First-principles data

Within r2SCAN+U, WCoF6 (R-3) is found to have a calculated direct band gap of 2.03 eV.
LiMn2GaO6 (R3) was studied in r2SCAN+U, where its ΔH_f equals -2.03 eV/atom.
Within r2SCAN+rVV10, Cs2TaBr6 (Fm-3m) is found to have a net magnetic moment μ of 0.11 μB per atom.
Within HSE, ordered ZrBr1.5Cl1.5 (P-62m) is found to have a calculated band-gap energy of 1.03 eV.
Al2SmLa3 (Pmc21) was studied in the Hubbard-I limit (on PBEsol, with multiplets scaled to measurement), where its unoccupied 4f state energy measured from the Fermi energy equals 0.50 eV and its rare-earth valence (Hubbard-I) equals 3.
TlYO2Br2 (P21/m) was studied in vdW-DF3-opt2, where its ΔH_f equals -1.81 eV/atom.
K2PbNi2C4N4 (Fmm2) (nonmagnetic calculation) was studied in r²SCAN, where its calculated direct band gap equals 0.31 eV.
Within revPBE+D3, (C2H8N)2(Br2)Br2 (Pbam) is found to have a calculated band-gap energy of 2.41 eV.
InK3F6 (P21/c) was studied in r²SCAN, where its volumetric mass density equals 3.26 g/cc, its energy relative to competing phases equals -39 meV per atom and its energy of cohesion equals 4.02 eV/atom.
Within r²SCAN, Rb3Mn4CuP4 (Amm2) is found to have a ΔH_f of -0.45 eV/atom.
Within r²SCAN, CuMnBaAs2 (I-4m2) is found to have a mean atomic volume of 22.1 Å³ per atom.
Within r²SCAN, MgEuSi (Pnma) is found to have a largest atom-resolved magnetic moment of 6.83 μB, a μ_0M of 1.14 T, an abs(P(E_F)) of 100 % and an energy gain of the FM state over the most stable alternative spin configuration of 23 meV per magnetic atom. Measurements on MgEuSi (Pnma) find an ordered moment of 6.74 μB (for Eu, 5.5 K, neutron powder diffraction) and a saturation moment per atom of 2.3 μB (powder, 3 K, vibrating sample magnetometry).
Mn3TeCl4 (R-3m) was studied in r2SCAN+U+rVV10 (remark: the magnetic order is undecided), where its net magnetic moment μ equals 0.62 μB per atom.
Co2FeV (Fm-3m) was studied in r²SCAN, where its largest atom-resolved magnetic moment equals 3.13 μB, its μ_0M equals 1.64 T, its abs(P(E_F)) equals 41 % and its energy gain of the FM state over the most stable alternative spin configuration equals 119 meV per magnetic atom.
Within r2SCAN+rVV10, SnCuRb3O5 (P21/m) is found to have a ΔH_f of -1.53 eV/atom.
Within r2SCAN+rVV10, BeBS2 (I-42m) is found to have a ΔH_f of -0.62 eV/atom.
VCa2O4 (I41/acd) was studied in r2SCAN+U (remark: the magnetic order is undecided), where its net magnetic moment μ equals 0.00 μB per atom.
K2TeO3 (P-3) was studied in r2SCAN+rVV10, where its net magnetic moment μ equals 0.00 μB per atom.
Within HSEsol, KGeO(PO4) (Pna21) is found to have a calculated direct band gap of 5.87 eV, a volumetric mass density of 3.77 g/cc and an energy relative to competing phases of -25 meV per atom.
Within r2SCAN+U, MnRb2F5 (P4/mmm) is found to have a largest atom-resolved magnetic moment of 3.29 μB, a μ_0M of 0.00 T and an energy gain of the FM state over the most stable alternative spin configuration of -44 meV per magnetic atom. Measurements on it find an ordered moment of 3.3 μB (for Mn, neutron powder diffraction).
ZrBeO2S (C2221) was studied in GGA-PBE, where its ΔH_f equals -2.39 eV/atom.
Al3LiP2S2 (P-4m2) was studied in r²SCAN, where its calculated band-gap energy equals 2.48 eV.
Within HSE, Au3Rb5S4 (C2) is found to have a calculated band-gap energy of 3.32 eV.
Within r²SCAN, Be2Ni3Sc (P6/mmm) is found to have a ΔH_f of -0.45 eV/atom.